Calculated properties

DFT (LDA) run on Pt2NiZn (C2/m) finished: bulk modulus = 257 GPa
DFT-PBEsol run on B2 TiOs finished: bulk modulus = 270 GPa
MACE-MPA-0 (machine-learned potential) run on BaCoPtAs2 (I-4m2) (remark: not the ground state) finished: bulk modulus = 54 GPa
AM05 run on wurtzite CdTe (P63mc) finished: bulk modulus = 36 GPa; vs expt.: CdTe (F-43m): bulk modulus 43.7 GPa
PBE+D3 run on ordered Cd0.5Zn0.5Se (P3m1) finished: bulk modulus = 55 GPa
DFT-PBE run on ordered InP0.5Sb0.5 (P-4m2) finished: bulk modulus = 46 GPa
DFT-PBEsol run on Al (Fm-3m) finished: bulk modulus = 92 GPa; vs expt.: bulk modulus 75 GPa (293 K)
MACE-MPA-0 (machine-learned potential) run on Al2NP (R3m) finished: bulk modulus = 113 GPa
DFT-PBE run on In2ScAlN4 (Cm) finished: bulk modulus = 140 GPa
GFN1-xTB (tight binding) run on TaSi3CGe3 (Cm) finished: bulk modulus = 84 GPa
MACE-MPA-0 (machine-learned potential) run on Ga4PSb2As (Pm) finished: bulk modulus = 56 GPa
MACE-MPA-0 (machine-learned potential) run on Tl4GeSnF12 (P-3m1) finished: bulk modulus = 25 GPa